Task: estimate the hybrid DFT (HSE06) result for Cd4Te3Se (P-43m) (remark: doubtful: it includes the strain energy of another functional's geometry).
Answer: E$_{mix}$ (ref. CdTe and CdSe, both F$\bar{4}$3m) 11.15 meV per atom

Task: estimate the PET-OMat-S (machine-learned potential) result for La$_{4}$CuIn$_{3}$ (Pmm2, No. 25) (uniaxial ε_[010] = +1%, ε$_{⊥}$ = 0).
Answer: minimum optical phonon frequency ω$_{min}$ at the Γ point (imaginary modes negative) 22.49 cm-1

Task: estimate the HISS result for Ca$_{2}$HfZrSb$_{4}$ (P2/m, No. 10).
Answer: average volume per atom 28 Å³/atom

Q: What does DFT (PBEsol) give for CdPb$_{3}$Se$_{4}$ (Pm$\bar{3}$m, No. 221)?
A: The formation enthalpy is -0.5 eV per atom.

Task: estimate the LAK result for Sr$_{8}$RuIr$_{3}$ (Pm$\bar{3}$m, No. 221).
Answer: average volume per atom 33 Å³/atom

Q: What does BEEF-vdW give for TiPtS$_{2}$Se$_{2}$ (P$\bar{3}$m1, No. 164) (at 1.5 GPa)?
A: The calculated bandgap is 0.0 eV.

Task: estimate the DFT (PBEsol) result for B27 TiSi (shear strain of +3.38% between the [100] and [010] directions).
Answer: minimum optical phonon frequency ω$_{min}$ at the Γ point (imaginary modes negative) 170.2 cm-1

Q: What does PET-OMAD-S (machine-learned potential) give for KAsTe$_{2}$ (R3m, No. 160)?
A: The formation enthalpy is -0.4 eV per atom.

Q: What does hybrid DFT (HSE06) give for Cs$_{3}$AgTe (P6$_{3}$/m, No. 176)?
A: The average volume per atom is 51 Å³/atom.

Q: What does PET-MAD-S 1.6+D3(BJ) (machine-learned potential) give for HgB2C8N8 (P-3m1) (+3% biaxial strain in the (0001) plane, other dimensions held)?
A: The strain energy E$_{s}$ is 3.871 meV per atom and the mean biaxial stress (tension positive) is 1.284 GPa.

Task: estimate the DFT (LDA) result for Rb$_{2}$FeRuO$_{6}$ (R3m, No. 160).
Answer: magnetic moment 0.1 μ_B/atom

Task: estimate the DFT (PBEsol) result for Na3Sr3AsSb2 (P-62m).
Answer: elastic Debye temperature θ$_{D}$ 259.5 K

Q: What does hybrid DFT (HSE06) give for CsInSe$_{2}$ (I$\bar{4}$m2, No. 119) (constrained to the CsInTe$_{2}$ lattice)?
A: The mean distance to the closest neighbouring atom is 3.046 Å and the average distance from the Se site to its 2 nearest neighbors is 2.707 Å.

Task: estimate the DFT (r2SCAN) result for LaAuSn (F$\bar{4}$3m, No. 216).
Answer: calculated bandgap 0.3 eV

Q: What does hybrid DFT (HSE06) give for PdAuIn2 (P-3m1)?
A: The formation enthalpy is -0.4 eV per atom.

Task: estimate the BEEF-vdW result for NiAl$_{2}$S$_{4}$ (C2/m, No. 12).
Answer: CBM effective mass 1.49 m₀

Task: estimate the DFT (PBEsol) result for K$_{3}$NaH$_{2}$O$_{2}$Cl$_{2}$ (Pm, No. 6).
Answer: maximum zone-centre vibrational frequency of the computational cell 3650 cm-1 and E$_{mix}$ (ref. K$_{2}$HOCl and Na$_{2}$HOCl, both P21/m) 10.35 meV per atom

Task: estimate the DFT (PBEsol) result for Cu3SbSe4 (P-43m).
Answer: formation enthalpy -0.2 eV per atom
In the lab, Cu3SbSe4 (I-42m) shows a formation enthalpy of -178 kJ/mol (at 298 K, by electromotive force measurements).

Q: What does WC give for ScZrRuCo (P4mm, No. 99) (biaxially strained by +1.2% in the (100) plane)?
A: The electronic density of states near the Fermi level (within about 0.2 eV) is 0.440 states/eV per atom and the average v$_{F}$ is 3.288 10⁵ m/s.

Task: estimate the r²SCAN+rVV10+SOC result for ordered W$_{0.75}$Mo$_{0.25}$ (Pmm2, No. 25) (remark: doubtful).
Answer: electronic density of states near the Fermi level (within about 0.2 eV) 0.344 states/eV per atom

Q: What does r²SCAN+D3(BJ) give for BaVPO$_{6}$ (P312, No. 149)?
A: The formation enthalpy is -2.6 eV per atom.

Task: estimate the DFT (PBEsol) result for CrB$_{4}$ (Immm, No. 71) (ε_[100] = +1.6%, uniaxial).
Answer: electronic density of states near the Fermi level (within about 0.2 eV) 0.119 states/eV per atom, strain energy E$_{s}$ 2.566 meV per atom and σ (uniaxial, tension positive) 6.936 GPa

Q: What does hybrid DFT (HSE06) give for Cu$_{2}$SnTe$_{3}$ (Imm2, No. 44) (biaxially strained by -0.8% in the (001) plane)?
A: The average volume per atom is 29 Å³/atom.

Task: estimate the DFT (LDA) result for K$_{2}$AuCuSe$_{2}$ (C2/m, No. 12).
Answer: calculated smallest valence-to-conduction band gap at the same k-point 1.248 eV